Calculated properties

PbCdSeTe in R3m, no. 160, Br atom occupying a Te lattice site, 1 in 7; DFT-PBE; calculated widest band gap in the vicinity of the Fermi level: 0.332 eV; calculated energy gap between occupied and unoccupied states: 0.000 eV
tetragonal silicon(IV) sulfide in I-42d, no. 122, neutral native S interstitial, 24-atom cell; PBEsol0; calculated widest band gap in the vicinity of the Fermi level: 3.936 eV; calculated energy gap between occupied and unoccupied states: 3.936 eV
ordered W0.5Mo0.5Te2 in P-6m2, no. 187; PBEsol0; calculated widest band gap in the vicinity of the Fermi level: 1.864 eV; calculated energy gap between occupied and unoccupied states: 1.864 eV
Li2GeTeO6 in R3, no. 146, neutral missing Ge atom, 40-atom cell; DFT-r2SCAN; calculated widest band gap in the vicinity of the Fermi level: 1.664 eV; calculated energy gap between occupied and unoccupied states: 0.000 eV; vs experiment: undoped Li2GeTeO6 (R3): band gap = 4.65 eV (powder, diffuse reflectance)
TiSi2O6 in C222, no. 21, Sb atom occupying a Si lattice site, 25% Sb; RPBE; calculated widest band gap in the vicinity of the Fermi level: 2.089 eV; calculated energy gap between occupied and unoccupied states: 0.191 eV
minium (trilead tetraoxide), Sn atom occupying a Pb lattice site (6-fold site), 1 in 12; DFT-PBEsol; calculated widest band gap in the vicinity of the Fermi level: 1.213 eV; calculated energy gap between occupied and unoccupied states: 1.213 eV; vs experiment: undoped Pb3O4 (red lead, P42/mbc): band gap = 2.25 eV
Y3C2I in P-3m1, P substituting for C, 1 in 8; DFT-r2SCAN; calculated widest band gap in the vicinity of the Fermi level: 0.476 eV; calculated energy gap between occupied and unoccupied states: 0.000 eV
ordered AlP0.75As0.25 in R3m, no. 160; mBJ; calculated widest band gap in the vicinity of the Fermi level: 2.072 eV; calculated energy gap between occupied and unoccupied states: 2.072 eV
ilmenite-type LiAsO3 in R-3, neutral As vacancy, 40-atom cell; HSE06@PBE; calculated widest band gap in the vicinity of the Fermi level: 2.817 eV; calculated energy gap between occupied and unoccupied states: 0.974 eV; total magnetic moment per cell: 5.001 μ_B; maximum atom-resolved spin moment: 0.398 μ_B
ordered Ge0.4Si0.6 in C2/m, no. 12; HSE03; calculated widest band gap in the vicinity of the Fermi level: 0.922 eV; calculated energy gap between occupied and unoccupied states: 0.922 eV
zinc-blende gallium(III) antimonide in F-43m, no. 216; DFT-r2SCAN; calculated widest band gap in the vicinity of the Fermi level: 0.474 eV; calculated energy gap between occupied and unoccupied states: 0.474 eV; vs experiment: band gap = 0.72 eV (sphalerite, at Γ)
La2ReO5 (lanthanum rhenium oxide) in P4/n, no. 85; DFT-PBEsol (remark: doubtful); calculated widest band gap in the vicinity of the Fermi level: 0.876 eV